First-principles data

In3Al3Sb2As4 (space group P3m1, #156), pressure: 1 GPa | HSE06 | unit-cell parameter a 4.262 Å | lattice parameter c 20.84 Å | theoretical density 4.907 g/cc | ⟨d_NN⟩ 2.557 Å | shortest center-to-vertex distance in the Al coordination polyhedron 2.440 Å | longest Al–neighbour distance in the first coordination sphere 2.649 Å
HgZn2Se3 (space group Cc, #9) | HSE06 | unit-cell parameter a 7.162 Å | b-axis lattice constant 12.44 Å | lattice parameter c 7.152 Å | theoretical density 6.276 g/cc | ⟨d_NN⟩ 2.499 Å | lattice parameter β (conventional cell) 109.2 °
MgCd3SeTe3 (space group R3m, #160) | HSE06 | unit-cell parameter a 4.540 Å | lattice parameter c 44.51 Å | theoretical density 5.162 g/cc | ⟨d_NN⟩ 2.760 Å | shortest center-to-vertex distance in the Cd coordination polyhedron 2.668 Å | longest Cd–neighbour distance in the first coordination sphere 2.838 Å
BiOF (space group R-3m, #166) | HSE06 | unit-cell parameter a 3.983 Å | lattice parameter c 20.43 Å | theoretical density 8.662 g/cc | ⟨d_NN⟩ 2.302 Å; vs measured: BiOF (zavaritskite, P4/nmm): density 9 g/cm³ (measured specific gravity)
NaGeCl3 (space group R3c, #161), +1.5% equibiaxial strain in (0001) | r2SCAN | unit-cell parameter a 7.292 Å | lattice parameter c 19.77 Å | theoretical density 2.210 g/cc | ⟨d_NN⟩ 2.451 Å | shortest center-to-vertex distance in the Cl coordination polyhedron 2.372 Å | longest Cl–neighbour distance in the first coordination sphere 2.372 Å
Sr3GeO5 (space group P-43m, #215), pressure: 20 GPa | HSE06 | unit-cell parameter a 5.037 Å | theoretical density 5.398 g/cc | ⟨d_NN⟩ 2.022 Å | shortest center-to-vertex distance in the O coordination polyhedron 1.706 Å | longest O–neighbour distance in the first coordination sphere 2.656 Å | dilatation ΔV/V -14.58 %
K2CdGeO4 (space group I-4, #82) | r2SCAN | unit-cell parameter a 5.928 Å | lattice parameter c 7.544 Å | theoretical density 4.099 g/cc | ⟨d_NN⟩ 2.060 Å
fergusonite LuNbO4 (space group C2/c, #15), +1% equibiaxial strain in (001) | HSE06 | unit-cell parameter a 7.057 Å | b-axis lattice constant 10.97 Å | lattice parameter c 5.050 Å | theoretical density 7.644 g/cc | ⟨d_NN⟩ 1.936 Å | shortest center-to-vertex distance in the O coordination polyhedron 1.846 Å; vs measured: LuNbO4 (C2/c): a = 6.981, b = 10.827, c = 5.041 Å (single crystal, single-crystal X-ray diffraction, on the paper's own axes)
ZrP2O6F2 (space group P-3m1, #164), +1% equibiaxial strain in (0001) | r2SCAN+D3(BJ) | unit-cell parameter a 5.515 Å | theoretical density 3.186 g/cc | ⟨d_NN⟩ 1.569 Å | shortest center-to-vertex distance in the O coordination polyhedron 1.511 Å | longest O–neighbour distance in the first coordination sphere 1.511 Å
NaLaTi2O6 (space group R3, #146) | PBEsol | unit-cell parameter a 5.450 Å | lattice parameter c 13.32 Å | theoretical density 5.142 g/cc | ⟨d_NN⟩ 2.002 Å
W4Mo (space group Fmmm, #69), +1.6% strain applied along the [010] axis | r2SCAN | unit-cell parameter a 3.151 Å | b-axis lattice constant 4.552 Å | lattice parameter c 22.27 Å | theoretical density 17.29 g/cc | ⟨d_NN⟩ 2.726 Å | shortest center-to-vertex distance in the Mo coordination polyhedron 2.724 Å
In3GaAlAs5 (space group Cm) | PBEsol | unit-cell parameter a 21.71 Å | b-axis lattice constant 4.181 Å | lattice parameter c 5.919 Å | theoretical density 5.240 g/cc | ⟨d_NN⟩ 2.509 Å | lattice parameter β (conventional cell) 105.8 °
GaAlB2N4 (space group Amm2, #38) | r2SCAN | unit-cell parameter a 2.813 Å | b-axis lattice constant 5.621 Å | lattice parameter c 8.345 Å | theoretical density 4.389 g/cc | ⟨d_NN⟩ 1.696 Å | shortest center-to-vertex distance in the Al coordination polyhedron 1.845 Å
BaCaSe2 (space group P63/mmc) | HSE06 | unit-cell parameter a 4.384 Å | lattice parameter c 14.83 Å | theoretical density 4.513 g/cc | ⟨d_NN⟩ 3.082 Å
Cl (space group Fmmm, #69), pressure: 2 GPa | r2SCAN+D3(BJ) | unit-cell parameter a 3.697 Å | b-axis lattice constant 6.130 Å | lattice parameter c 8.800 Å | ⟨d_NN⟩ 2.001 Å | mean distance between the Cl site and its first-shell neighbors 2.001 Å
wurtzite BeS (space group P6_3mc, #186), +2% equibiaxial strain in (0001) | r2SCAN | unit-cell parameter a 3.506 Å | lattice parameter c 5.630 Å | theoretical density 2.276 g/cc | ⟨d_NN⟩ 2.119 Å | shortest center-to-vertex distance in the Be coordination polyhedron 2.119 Å | longest Be–neighbour distance in the first coordination sphere 2.140 Å; vs measured: unstrained BeS (ZnS type, F-43m): density 2.36 g/cm³
ZrZnIn2 (space group P4/mmm) | r2SCAN | unit-cell parameter a 4.320 Å | lattice parameter c 4.287 Å | theoretical density 8.016 g/cc | ⟨d_NN⟩ 3.043 Å | mean interatomic distance between indium and its 12 nearest neighbouring atoms 3.047 Å
AgGa2AsS2 (space group I-4m2), at 1 GPa | r2SCAN | unit-cell parameter a 3.855 Å | lattice parameter c 17.56 Å | theoretical density 4.917 g/cc | ⟨d_NN⟩ 2.375 Å | mean Ga-site bond distance (CN = 4) 2.365 Å
NiSe6Br2 (space group P-1, #2) | r2SCAN+rVV10 | unit-cell parameter a 4.319 Å | b-axis lattice constant 7.548 Å | lattice parameter c 7.988 Å | theoretical density 4.921 g/cc | ⟨d_NN⟩ 2.313 Å | avg. NN distance (Br) 2.318 Å
TaPt5 (space group Cmmm, #65), pressure: 8 GPa | r2SCAN | unit-cell parameter a 3.898 Å | b-axis lattice constant 11.73 Å | lattice parameter c 3.969 Å | theoretical density 21.16 g/cc | ⟨d_NN⟩ 2.719 Å | shortest center-to-vertex distance in the Ta coordination polyhedron 2.700 Å
CdHgZnTe3 (space group P3m1, #156) | r2SCAN | unit-cell parameter a 4.528 Å | lattice parameter c 11.16 Å | theoretical density 6.378 g/cc | ⟨d_NN⟩ 2.747 Å
AlVO4 (space group Cmcm, #63) | r2SCAN | unit-cell parameter a 5.498 Å | b-axis lattice constant 8.069 Å | lattice parameter c 5.824 Å | theoretical density 3.648 g/cc | ⟨d_NN⟩ 1.739 Å
Al5P4As (space group I-4, #82), pressure: 0.5 GPa | r2SCAN | unit-cell parameter a 8.698 Å | lattice parameter c 5.502 Å | theoretical density 2.663 g/cc | ⟨d_NN⟩ 2.373 Å | shortest center-to-vertex distance in the As coordination polyhedron 2.439 Å | longest As–neighbour distance in the first coordination sphere 2.439 Å
VF2Cl2 (space group P2/c, #13) | r2SCAN+D3(BJ) | unit-cell parameter a 5.287 Å | lattice parameter c 4.843 Å | theoretical density 2.747 g/cc | ⟨d_NN⟩ 1.947 Å | lattice parameter β (conventional cell) 96.72 °
O (space group Cmme, #67) | HSE06+D3 | unit-cell parameter a 2.994 Å | theoretical density 2.091 g/cc; vs measured: O2 (solid, Pm-3n): density 1.359 g/cm³ (solid at melting point)
ZnIn2S2Se2 (space group P1, #1), pressure: 4 GPa | HSE06 | unit-cell parameter a 5.448 Å | b-axis lattice constant 5.498 Å | lattice parameter c 6.751 Å | theoretical density 5.160 g/cc | ⟨d_NN⟩ 2.393 Å | shortest center-to-vertex distance in the Se coordination polyhedron 2.437 Å
Li2CdThTe4 (space group P2/m, #10) | r2SCAN | unit-cell parameter a 7.527 Å | b-axis lattice constant 4.407 Å | lattice parameter c 7.536 Å | theoretical density 6.133 g/cc | ⟨d_NN⟩ 3.008 Å | lattice parameter β (conventional cell) 109.8 °
GaIn4P2As3 (space group Imm2, #44), +1% equibiaxial strain in (001) | r2SCAN | unit-cell parameter a 4.231 Å | b-axis lattice constant 4.241 Å | lattice parameter c 29.46 Å | theoretical density 5.126 g/cc | ⟨d_NN⟩ 2.558 Å | shortest center-to-vertex distance in the Ga coordination polyhedron 2.454 Å
YAgO2 (space group P63/mmc), at 12 GPa | r2SCAN | unit-cell parameter a 3.376 Å | lattice parameter c 12.23 Å | theoretical density 6.293 g/cc | ⟨d_NN⟩ 2.059 Å | shortest center-to-vertex distance in the Y coordination polyhedron 2.214 Å | longest Y–neighbour distance in the first coordination sphere 2.214 Å
cinnabar-type HgSe (space group P3221), +3% biaxial strain in the (11-20) plane | r2SCAN+D3(BJ) | unit-cell parameter a 4.397 Å | lattice parameter c 10.10 Å | theoretical density 8.434 g/cc | ⟨d_NN⟩ 2.510 Å | shortest center-to-vertex distance in the Se coordination polyhedron 2.509 Å | longest Se–neighbour distance in the first coordination sphere 2.513 Å; vs measured: unstrained HgSe (tiemannite, F-43m): density 8.26 g/cm³ (given as specific gravity of mineral)
Al5N2P3 (space group R3m, #160) | r2SCAN | unit-cell parameter a 3.553 Å | lattice parameter c 44.30 Å | theoretical density 2.632 g/cc | ⟨d_NN⟩ 2.088 Å | shortest center-to-vertex distance in the N coordination polyhedron 1.893 Å | longest N–neighbour distance in the first coordination sphere 2.116 Å
Ga2SSe2 (space group Imm2, #44), +1% equibiaxial strain in (001) | r2SCAN | unit-cell parameter a 3.872 Å | b-axis lattice constant 11.51 Å | lattice parameter c 5.503 Å | theoretical density 4.462 g/cc | ⟨d_NN⟩ 2.307 Å | shortest center-to-vertex distance in the S coordination polyhedron 2.216 Å